DFT results

According to SOGGA11, Sn4GeTe5 in I4, No. 79 has a harmonic mean of the directional hole effective masses of 0.081 m_e. According to M06-2X, tetragonal HfO2 (+1.8% shear strain between [001] and [110]) has a calculated lowest direct bandgap of 9.373 eV. In experiments on unstrained HfO2 (monoclinic, P21/c), the smallest direct gap is 5.61 eV (powder, 300 K, diffuse reflectance). According to PET-MAD-S 1.6 (machine-learned potential), Mg2CdHgS2Se2 in Pmm2, No. 25 (+1.5% biaxial strain in the (010) plane) has an average volume per atom of 26 Å3/atom. At the DFT-r2SCAN level, hcp Al in P63/mmc (remark: without LO-TO splitting) shows a highest Γ-point phonon frequency of 338 cm-1.